Calculated properties

| Formula | Symmetry | Case | Functional | Remark | Result | expt. |
|---|---|---|---|---|---|---|
| CdSnSiO<sub>5</sub> | No. 15 | In-on-Si substitution, substituted fraction x = 1/4 | LAK | - | computed widest band gap in the vicinity of the Fermi level 2.235 eV; computed HOMO-LUMO gap 0.316 eV | - |
| orthorhombic BeSiN2 | Pna21 | Pd substituting for Si, 1 in 16 | HSE06 | - | computed widest band gap in the vicinity of the Fermi level 3.475 eV; computed HOMO-LUMO gap 1.552 eV; total spin moment m<sub>s</sub> of the cell 2 Bohr magnetons; largest local magnetic moment (spin contribution) 0.639 Bohr magnetons | - |
| caesium trifluoromethoxide | No. 14 | neutral F vacancy (2-fold site), 24 atoms/cell | v2-sregTM | doubtful | computed widest band gap in the vicinity of the Fermi level 2.841 eV | - |
| RbBe4As3 | P4/mmm | neutral Be vacancy, 32-atom cell | r²SCAN | doubtful | computed widest band gap in the vicinity of the Fermi level 0.706 eV | - |
| MgCd<sub>6</sub>HgTe<sub>8</sub> | No. 1 | neutral Te vacancy (site 7 of 8), 32 atoms/cell | r²SCAN | - | computed widest band gap in the vicinity of the Fermi level 1.152 eV; computed HOMO-LUMO gap 1.152 eV | - |
| HgZn3Se4 | Pmn21 | Cl substituting for Se (site 1 of 3), 1 in 16 | PBEsol | doubtful: this method may have relaxed the cell to another structure than the given one | computed widest band gap in the vicinity of the Fermi level 0.589 eV | - |
| anatase titania | No. 141 | As-on-O substitution, substituted fraction x = 1/20 | GW (G0W0@r2SCAN) | - | computed widest band gap in the vicinity of the Fermi level 1.687 eV; computed HOMO-LUMO gap 1.687 eV | undoped TiO2 (anatase, I41/amd): band gap = 3.2 eV |
| magnesium chromite | No. 63 | neutral O vacancy (next to 3 Cr and 2 Mg), 42 atoms/cell | HSE06 | not the ground state | computed widest band gap in the vicinity of the Fermi level 1.742 eV; computed HOMO-LUMO gap 1.742 eV; total spin moment m<sub>s</sub> of the cell 36 Bohr magnetons; largest local magnetic moment (spin contribution) 2.597 Bohr magnetons | MgCr2O4 (Fd-3m): band gap = 2.98 eV (nanostructure) |